Calculated properties

Within HSE06, Na6SbBi in P-6m2 is found to have a theoretical minimum direct energy gap of 0.484 eV. Experimentally, ZnSe (F-43m) has a band gap of 2.7 eV (zincblende, 298 K). zinc-blende ZnSe in F-43m was studied in GW (G₀W₀@PBEsol), where its theoretical minimum direct energy gap equals 2.319 eV. When unstrained ZnTe (F-43m) is measured, the band gap is 2.26 eV (bulk). Within GW (G₀W₀@PBEsol), ZnTe in F-43m (-1.2% biaxial strain in the (001) plane) is found to have a theoretical minimum direct energy gap of 1.933 eV. Within HSE06@PBE, trigonal Ca2NH in P-3m1 (lattice parameters set to Ca2NF values) is found to have a theoretical minimum direct energy gap of 2.924 eV. Experiment gives unstrained Sn3N4 (Fd-3m) a band gap of 1.6 eV (powder, soft X-ray absorption and emission spectroscopy). β-Sn3N4 in P63/m (-4.5% strain applied along the [0001] axis) was studied in r2SCAN, where its theoretical minimum direct energy gap equals 0.531 eV. Within GW (G₀W₀@PBE), tetragonal GaAl3P2Sb2 in P-4m2 is found to have a theoretical minimum direct energy gap of 1.376 eV. When GaTe0.5Se0.5 (alloy, monoclinic, C2/m) is measured, the band gap is 1.8 eV (nanostructure, photoluminescence). Within HSE06@PBE, rhombohedral Ga2TeSe in R3m ((0001) in-plane biaxial strain of +1%) is found to have a theoretical minimum direct energy gap of 0.298 eV. delafossite LaCuO2 ((0001) in-plane biaxial strain of +1.5%) was studied in PBEsol+U, where its theoretical minimum direct energy gap equals 2.918 eV. Within WC, tetragonal Ba3ZrTi2O9 in P4/mmm (-3.6% (001) biaxial strain, out-of-plane dimension fixed) is found to have a theoretical minimum direct energy gap of 1.983 eV. Within PBE0, tetragonal Sc2InAlN4 in I-4m2 ((100) in-plane biaxial strain of +1.6%) is found to have a theoretical minimum direct energy gap of 3.557 eV. GaAl2InO6 in Cm (+2% biaxial strain in the (001) plane) was studied in PBEsol, where its theoretical minimum direct energy gap equals 1.935 eV. Within PBE0@PBE, orthorhombic CaZn3O4 in Amm2 is found to have a theoretical minimum direct energy gap of 3.647 eV.